{"compound": "Co3GeSi2", "space_group": "No. 4", "method": "DFT-PBEsol", "cell volume per atom [Å³ per atom]": 11.0}
{"compound": "RbLiCaTe2 (rubidium lithium calcium telluride)", "space_group": "No. 119", "method": "DFT-r2SCAN", "cell volume per atom [Å³ per atom]": 37.3}
{"compound": "LiSrBi", "space_group": "P63/mmc", "method": "r²SCAN+rVV10", "cell volume per atom [Å³ per atom]": 29.1}
{"compound": "K2PdBr4 (potassium tetrabromopalladate(II))", "space_group": "No. 123", "method": "optB86b-vdW", "cell volume per atom [Å³ per atom]": 32.8, "measured": "volume = 33.79 Å³/atom (diffraction)"}